Crystal	Symmetry	Case	Method	Remark	Result	measured
MnSb2	I4/mcm	-	MACE-MPA-0 (machine-learned potential)	-	volume per atom 20.7 Å³ per atom	-
Rb4ZnSb2	R-3m	-	r2SCAN	-	lowest optical-branch frequency at the BZ center (negative for an imaginary mode) 22.58 1/cm	-
CsAuF<sub>6</sub>	R-3, #148	-2% biaxial strain parallel to (10-10)	r2SCAN	without LO-TO splitting	highest optical phonon frequency at Γ 625 1/cm	unstrained CsAuF6 (R-3): highest zone-centre phonon = 640 cm⁻¹ (powder, infrared absorption)
scheelite-type YVO<sub>4</sub>	-	-	PBEsol	-	low-frequency dielectric constant 16.5	YVO4 (I41/amd): static permittivity = 11.03 (polycrystal, microwave TE01δ resonator)
MgAlIn<sub>2</sub>	I-4m2, #119	-	LAK	-	E<sub>form</sub> 0.09 eV per atom	-
ordered Cd<sub>0.2</sub>Mg<sub>0.8</sub>S<sub>0.8</sub>Se<sub>0.2</sub>	I-4m2, #119	-4.5% biaxial strain parallel to (110)	r2SCAN	without LO-TO splitting	highest optical phonon frequency at Γ 400 1/cm	-
ZrTa<sub>2</sub>	Fd-3m, #227	-	HSE06	-	computed bandgap energy 0.00 eV	-
rubidium lithium arsenide (RbLi2As)	R-3m	-	MACE-MPA-0 (machine-learned potential)	-	elastic constant C<sub>44</sub> 5.90 GPa; Poisson's ratio from the Hill-averaged bulk and shear moduli 0.223	-
CrWSi<sub>4</sub>	F222, #22	-	r2SCAN	-	volume per atom 12.6 Å³ per atom	-
Sc3HfCu2	P4/mmm	-	PET-OMat-S (machine-learned potential)	-	volume per atom 19.1 Å³ per atom	-
ScAgSn	F-43m	-	OFR2	-	density of states N(E) averaged over approximately E<sub>F</sub> ± 0.2 eV 0.126 states/eV per atom	-
HfNb<sub>2</sub>Ru<sub>3</sub>	P4/mmm, #123	-	HSEsol	-	computed bandgap energy 0.00 eV	-
LaTiPt<sub>2</sub>Zn	I-4m2, #119	-	PBEsol	without LO-TO splitting	highest optical phonon frequency at Γ 228 1/cm	-
MoN<sub>2</sub>	P6<sub>3</sub>/mmc, #194	uniaxial strain ε = +1.2% along [11-20]	PBEsol	-	lowest optical-branch frequency at the BZ center (negative for an imaginary mode) 160.7 1/cm; average lattice thermal conductivity at room temperature 121.4 W/mK; κ<sub>ph</sub>(300 K) perpendicular to the c axis 119.1 W/mK; lattice thermal conductivity κ<sub>L</sub> along c at room temperature 126.0 W/mK; directionally averaged lattice thermal conductivity at room temperature without isotope scattering 169.1 W/mK	-
GaP	I4/m	at 1 GPa	GFN1-xTB (tight binding)	-	lowest optical-branch frequency at the BZ center (negative for an imaginary mode) -31.19 1/cm	-
In<sub>3</sub>AsO<sub>4</sub>	P6<sub>3</sub>, #173	-	HSE06	-	bulk modulus 12 GPa	-
K<sub>2</sub>SnH<sub>6</sub>	P-3m1, #164	-	r2SCANh	-	volume per atom 14.2 Å³ per atom	-
Ba3SrIn4N4	I4mm	-	PBEsol	-	bulk modulus 55 GPa	-
Ru<sub>2</sub>IrNi	Pmm2, #25	-	PBEsol	-	electron-phonon resistivity at 300 K 14.9 μΩ·cm	-
CaLu<sub>2</sub>SnO<sub>6</sub>	R3, #146	-	DD-r2SCANH	-	computed min. direct gap 6.391 eV	-
Bi<sub>2</sub>Sb<sub>4</sub>O<sub>8</sub>S	P-1, #2	-	PBEsol	-	polycrystalline transverse sound velocity 1.752 km/s; Debye temperature from elastic constants 220.7 K	-
RbCrF<sub>6</sub>	R-3, #148	-3.6% (0001) biaxial strain, out-of-plane dimension fixed	HSEsol	without LO-TO splitting	highest optical phonon frequency at Γ 703 1/cm	-
ordered In<sub>0.75</sub>Al<sub>0.25</sub>As	P3m1, #156	-	LDA	-	lowest optical-branch frequency at the BZ center (negative for an imaginary mode) 36.12 1/cm	-
RuPtGaAl	F-43m, #216	-	HSE06	-	E<sub>form</sub> -0.87 eV per atom	-